Computed values

* PtInF6 [C2/m]: rVV10 calculated VBM–CBM gap 0.00 eV
* monoclinic Hf2VS4Te2 [C2/m, #12]: BEEF-vdW (remark: doubtful) density of states N(E) averaged over approximately EF ± 0.2 eV 0.516 states/eV per atom
* Y4Ga2O [I4/mmm]: MACE-MPA-0 (machine-learned potential) C44 30.40 GPa, Poisson's ratio from the Hill-averaged bulk and shear moduli 0.275, longitudinal sound velocity vl (polycrystalline) 4.799 km s⁻¹, S-wave velocity of the polycrystalline material 2.672 km s⁻¹, elastic-constant Debye temperature TD 310.8 K
* ScZrCu10 [Pmmm], neutral B interstitial, 24-atom cell: AM05 density of states N(E) averaged over approximately EF ± 0.4 eV 0.554 states/eV per atom
* trigonal RbNiInCl6(11-20) [P312, #149], 9.5 Å slab: HSE06 IP 7.80 eV
* monoclinic Mg8PSe7 [Cm, #8], two solute atoms far from each other: HSE06 calculated widest DOS gap near the Fermi level EF 1.753 eV, calculated HOMO-LUMO energy gap ΔEHL 1.384 eV, net spin magnetisation per cell 2 μ_B, largest local magnetic moment (spin contribution) 0.496 μ_B, defect–defect interaction energy (negative if attractive) -0.036 eV
* trigonal Au5Ag6In3 [P3m1, #156], Sn_In center (site 3 of 3), dopant: Sn, 11.1%: HSE06 density of states N(E) averaged over approximately EF ± 0.4 eV 0.249 states/eV per atom
* tetragonal Ta5VSn2 [P-4m2, #115], Mn_V center, site fraction 1/4: PBEsol density of states N(E) averaged over approximately EF ± 0.4 eV 1.005 states/eV per atom, spin polarisation near the Fermi level -5.10 %, net spin magnetisation per cell 1.132 μ_B, largest local magnetic moment (spin contribution) 1.532 μ_B
* trigonal RhZn2Al6 [P31m, #157], V_Al^{0} center (13-fold site), 27-atom supercell, elemental reference states: PBEsol formation energy 0.66 eV
* In [I4/mmm], Ni substituting for In, 1 in 32: vdW-DF-C09 (remark: doubtful: it includes the strain energy of another functional's geometry) substitution energy E_sub 0.91 eV
* tetragonal Ba2SrMgO [P4/mmm, #123]: MS-PBEl density of states N(E) averaged over approximately EF ± 0.4 eV 0.754 states/eV per atom
* monoclinic ordered InP0.5Sb0.5 [C2, #5]: HSE06 E_form -0.25 eV atom⁻¹
* orthorhombic distrontium stannate [Cmce, #64], Br_O center (4-fold site), site fraction 1/16: r²SCAN+rVV10 calculated widest DOS gap near the Fermi level EF 2.307 eV, calculated HOMO-LUMO energy gap ΔEHL 0.000 eV [experiment: undoped Sr2SnO4 (Cmce): optical gap 4.6 eV (roughly, at an unstated temperature, by optical absorption)]
* AuCoF6, 2D sheet: r2SCAN conduction band minimum below the vacuum level 7.28 eV
* rhombohedral MgCo4Ga3 [R-3m, #166], In_Ga center (8-fold site), site fraction 1/12: HSE06 density of states N(E) averaged over approximately EF ± 0.4 eV 0.204 states/eV per atom
* GeSc2Te4 [I-4m2], (100) surface, 8.7 Å film: HSE06 conduction band minimum below the vacuum level 3.85 eV
* Ti3In, (001)-oriented film, ~10 Å slab cut parallel to {10-10} of the hexagonal parent structure, with Al occupying the outermost In sites: r2SCAN calculated VBM–CBM gap 0.00 eV
* chalcopyrite copper aluminum telluride, Pt_Al center, site fraction 1/10: PBEsol (remark: doubtful) substitution energy E_sub 1.55 eV
* tetragonal Ir4Rh4Ni(110) [I4/mmm, #139], 11.3 Å slab: HSE12s (remark: doubtful: it includes the strain energy of another functional's geometry) surface formation energy 2.75 J/m²
* Pb5S2Se3 [Immm], (100) surface, 8.5 Å film: HSE06 calculated direct gap Eg,dir 1.756 eV
* Ti5Ir6Zn [C2/m], neutral Zn-on-Ti antisite (site 3 of 3), 24-atom cell: r2SCAN mean outward relaxation of the nearest neighbours around the defect -0.007 Å, maximum change in position of a host atom 0.150 Å
* triclinic Ni8PtSi3 [P1, #1], near configuration: PBEsol density of states N(E) averaged over approximately EF ± 0.4 eV 0.713 states/eV per atom
* orthorhombic Ir3Ni [Pmmm, #47], Ni_Ir^{0} center (next to 10 Ir and 2 Ni), 32-atom supercell: r²SCAN+SOC density of states N(E) averaged over approximately EF ± 0.4 eV 1.156 states/eV per atom
* TiPdSi [Pnma], (110) surface, 8.0 Å film: r2SCAN surface formation energy 2.22 J/m²